With r²SCAN+rVV10, we obtain for wolframite-type scandium orthotantalate a shear modulus of 80.1 GPa and a Young's modulus of 211 GPa. Calculations on AlAg3Mg (P4/mmm, #123) with r²SCAN yield a formation energy of -0.10 eV/atom. With r²SCAN, we obtain for Nb6InTe8 (P-6, #174) a volume of 24.8 Å³/atom. With HSEsol, we obtain for ordered Mg0.5Cd0.5SiAs2 (I-4, #82) a volume of 23.1 Å³/atom. With r²SCAN+rVV10, we obtain for ScRbSe2 (R-3m, #166) a magnetic moment of 0.00 μB/atom. Calculations on gallium(II) telluride (R-3m, #166) with r²SCAN+D4 yield a volume of 30.6 Å³/atom. In the lab, GaTe (C2/m) shows a volume of 29.94 Å³/atom (diffraction). With HSE06 with spin-orbit coupling, we obtain for 3R-molybdenum(IV) selenide a calculated band gap of 1.38 eV. As measured, MoSe2 (3-layer polytype, R3m) has an optical gap of 1.51 eV (nanostructure, 2 layers, photoluminescence). With r²SCAN, we obtain for Rh4Sc5Si10 (P4/mbm, #127) a bulk modulus of 139 GPa. With DD-r²SCANH with spin-orbit coupling, we obtain for Mo2Zn3O9 (P21/m, #11) a calculated band gap of 5.85 eV. Calculations on TiGe (P213, #198) with r²SCAN yield a formation energy of -0.46 eV/atom. With r²SCAN, we obtain for calcium tellurate (P2/c, #13) a volume of 13.1 Å³/atom. As measured, CaTeO4 (Pna21) has a volume of 16.87 Å³/atom (293 K, diffraction). Calculations on the (103) face of In5Pd2Ba (Immm, #71) with r²SCAN (remark: on (103), S next to Ba and Pd, H to Pd) yield a barrier to splitting adsorbed H2S in r2SCAN of 0.31 eV, an energy of H2S's fragments side by side in r2SCAN of -0.77 eV and a transition-state energy for splitting H2S in r2SCAN of -0.183 eV. Calculations on the (110) surface of WCr2 (Fd-3m) (no spin) with r²SCAN yield a surface energy of 3.50 J/m2. Calculations on GaWTi2 (P4/mmm, #123) with r²SCAN+rVV10 yield a formation energy of -0.35 eV/atom. Calculations on the (001) surface of NiRu (P4/mmm) (no spin) with r²SCAN yield a surface energy of 2.77 J/m2. Calculations on the (112) surface of ZrTiAs (Pnma) with r²SCAN+rVV10 yield a work function of 3.73 eV. With r²SCAN, we obtain for Cu12As4S13 (I-43m) a formation energy of -0.29 eV/atom. Measurements on it find a formation enthalpy of -674 kJ/mol (at 298 K, by electromotive force measurements). Calculations on the (02-21) surface of K2Cd3GeP4 (P-3m1) with r²SCAN yield a surface energy of 0.32 J/m2. Calculations on La2Ni4ZnSi3 (P4mm) with r²SCAN yield a bulk modulus of 111 GPa. Calculations on IrLa2LiO6 (P21/c, #14) with r²SCAN yield a formation energy of -2.59 eV/atom. With the study of a defect (r²SCAN+rVV10, along one configuration coordinate), we obtain for B on P's site in AgP15 (P-1) a width of the defect's emission band at half its height, at 300 K of 0.41 eV and a defect's Huang-Rhys factor of 14.6. With r²SCAN+rVV10, we obtain for Pt2RbTe3 (R-3m, #166) a volume of 30.6 Å³/atom. With r²SCAN+rVV10, we obtain for Li3LaGa2 (C2/m) a density of 4.22 g/cm³, an energy above competing phases of 43 meV/atom, a cohesive energy of 2.90 eV/atom and a states at Fermi level of 0.47 per eV per atom. Calculations on Mg-site Na in magnesium boronitride (P4/mmm, #123) with the study of a defect (r²SCAN, against HSE06's band edges, with one trapped carrier's self-interaction removed) yield a defect's formation energy in mid-gap, under the growth that favours it of 0.54 eV and a defect's formation energy in mid-gap on its cheapest site, under the growth that favours it of 0.54 eV. Calculations on the (011) face of AlMg6Li2 (Fmmm, #69) with r²SCAN yield a surface energy of 0.77 J/m2. Calculations on Rh13Fe4Nd2 (R3m, #160) with r²SCAN yield a bulk modulus of 186 GPa. With HSE, we obtain for Ca7CrZr4O16 (Cm) a calculated band gap of 3.40 eV. Calculations on Bi2TlAu2 (C2/m, #12) with r²SCAN+rVV10 yield a density of 12.56 g/cm³, an energy above competing phases of 6 meV/atom, a cohesive energy of 3.03 eV/atom and a states at Fermi level of 0.25 per eV per atom. Calculations on ordered Sb2Te1.5Se1.5 (Cm, #8) with HSE yield a calculated least direct gap of 0.31 eV. With r²SCAN, we obtain for the (011) surface of Al16Ti7TcO40 (Fmm2) a surface energy of 1.05 J/m2. With r²SCAN, we obtain for Ti36In18CN17 (P-3m1) (no spin) a density of 6.50 g/cm³, a cohesive energy of 5.37 eV/atom and a states at Fermi level of 0.541 per eV per atom. With r²SCAN+rVV10, we obtain for ZnBa2Se3 (Pnma, #62) a formation energy of -1.89 eV/atom.